Simulation summary

C$_2$H$_4$N$_2$S$_2$ (P2$_1$/c)
functional: r2SCAN+D3(BJ)
volume: 12.1 Å³ per atom

Tl$_2$MnSiTe$_4$ (I$\bar{4}$2m)
functional: PBEsol+DMFT
computed band gap: 0.93 eV

Hf3PtSe8 (P1), -3% biaxial strain in the (001) plane, other dimensions held
functional: rev-vdW-DF2
energy relative to the unstrained cell: 13.99 meV/atom
mean in-plane stress, positive in tension: -3.317 GPa

TaSn$_3$S$_2$Se$_6$ (P3m1)
functional: rev-vdW-DF2
volume: 24.5 Å³ per atom

BaC2 (C2/m)
functional: MN12-L
computed band gap: 2.40 eV

Ag3Cl5 (C2/m), +3% uniaxial strain along [010]
functional: DFT-PBEsol
computed band gap: 0.00 eV

C$_{18}$H$_4$Cl$_4$N$_4$S$_4$ (P$\bar{1}$), at 1.5 GPa
functional: rVV10
volume: 12.5 Å³ per atom
experimental value: C18H4Cl4N4S4 (P-1) at ambient pressure: volume = 13.47 Å³/atom (93 K, diffraction)

B1 YSe, at 1.5 GPa
functional: DFT-PBEsol
volume: 22.7 Å³ per atom
experimental value: YSe (Fm-3m) at ambient pressure: volume = 23.76 Å³/atom (diffraction)

BaCo$_6$As$_2$ (P4/mmm)
functional: DFT-PBEsol
lattice constant a: 3.689 Å
lattice constant c: 9.806 Å
density: 7.973 g/cm³
mean distance to the nearest neighbour: 2.438 Å

In2Te (Cmcm), at 1 GPa
functional: DFT (LDA)
density of states within about 0.2 eV of the Fermi level: 0.426 states/eV per atom

HfSn$_3$O$_8$ (Cmmm), -2.25% biaxial strain in the (100) plane, other dimensions held
functional: DFT-PBEsol
lowest optical phonon at the zone centre (negative if imaginary): 51.69 cm⁻¹
mean electronic relative permittivity: 4.345
long-wavelength refractive index (mean over directions): 2.085

Zr$_4$N$_5$ (C2/m)
functional: DFT-HSE06
volume: 13.1 Å³ per atom

Ca3Ga2O6 (R-3c)
functional: DFT-PBEsol
remark: doubtful
hole mass (harmonic mean over directions): 4.072 m_e

NbNi$_2$ (Fd$\bar{3}$m), +1.6% biaxial strain in the (001) plane
functional: WC
density of states within about 0.2 eV of the Fermi level: 1.694 states/eV per atom

W$_2$Mo$_2$CrC$_5$ (Amm2)
functional: PET-OMat-S (machine-learned potential)
formation energy: -0.14 eV per atom

RbK2Cu3P2 (R-3m)
functional: PET-MAD-S 1.6 (machine-learned potential)
elastic constant C44: 16.52 GPa
Poisson's ratio (Hill average): 0.303
longitudinal speed of sound in a polycrystal: 3.543 km/s
transverse speed of sound in a polycrystal: 1.885 km/s
elastic Debye temperature: 217.8 K

Sc$_3$Ni$_2$Cu (P$\bar{3}$m1)
functional: DFT-r2SCAN
elastic constant C33: 173.4 GPa
elastic constant C44: 42.54 GPa
Poisson's ratio (Hill average): 0.321
longitudinal speed of sound in a polycrystal: 5.558 km/s
transverse speed of sound in a polycrystal: 2.852 km/s
elastic Debye temperature: 377.3 K

Ca$_2$LaPt$_2$PdGa$_3$ (Amm2), at 3 GPa
functional: r2SCAN+SOC
computed band gap: 0.00 eV

RbRuS$_2$ (C2/c), at 1.5 GPa
functional: HLE17
density of states within about 0.2 eV of the Fermi level: 1.015 states/eV per atom

Ni$_6$SiSb (P4/mmm)
functional: DFT-PBEsol
formation energy: -0.35 eV per atom

NiAg$_2$CuO$_4$ (P2/m), +0.5% biaxial strain in the (001) plane
functional: DFT-PBEsol
density of states within about 0.2 eV of the Fermi level: 0.551 states/eV per atom
spin polarisation near the Fermi level: -20.24 %
largest spin moment on one atom: 0.465 μB

InScZnO$_4$ (R3m)
functional: DFT-PBEsol
volume: 12.6 Å³ per atom

SiS$_2$ (P6$_3$22)
functional: DFT-HSE06
computed smallest direct gap: 2.787 eV
hole mass (harmonic mean over directions): 0.816 m_e

RuCoCuAl (P4mm)
functional: DFT-r2SCAN
magnetic moment: 0.54 μB per atom

RbAmO$_2$F$_2$ (R$\bar{3}$m), +2.25% biaxial strain in the (11-20) plane, other dimensions held
functional: DFT-PBEsol
magnetic moment: 0.67 μB per atom

CsRbIrCl4Br2 (I-4m2)
functional: DFT-r2SCAN
lattice constant a: 7.443 Å
lattice constant c: 9.815 Å
density: 4.350 g/cm³
mean distance to the nearest neighbour: 2.653 Å
shortest distance from Br to its first shell of neighbours: 2.469 Å
longest distance from Br to its first shell of neighbours: 2.469 Å

Pt$_2$Ag$_3$ (I4/mmm)
functional: DFT-PBEsol
formation energy: 0.03 eV per atom

La$_3$NbO$_7$ (Cmcm), +2.4% uniaxial strain along [010], other dimensions held
functional: DFT-HSE06
computed band gap: 4.51 eV
experimental value: unstrained La3NbO7 (phase not stated): band gap = 3.9 eV (powder)

Cs2Cu2ZrTe4 (C222), -1.5% biaxial strain in the (001) plane
functional: DFT-PBEsol
computed smallest direct gap: 1.497 eV

Sr$_2$FeCuO$_4$ (C2/m)
functional: DFT-PBEsol
largest spin moment on one atom: 2.360 μB

LiAgHgSnS$_3$Te (Cm)
functional: PET-OMat-S (machine-learned potential)
shear modulus (Hill average): 12.35 GPa
Young's modulus (Hill average): 32.86 GPa
highest zone-centre vibration of the computed cell: 383.7 cm⁻¹
energy relative to the P1 order: 33.63 meV/atom
Poisson's ratio (Hill average): 0.331
longitudinal speed of sound in a polycrystal: 3.098 km/s

Nb$_3$CoNi$_2$Si$_3$ (P3m1)
functional: DFT-PBEsol
remark: doubtful: the average over energy may be far from the value at the Fermi level itself, and can even change the other way
density of states within about 0.2 eV of the Fermi level: 0.499 states/eV per atom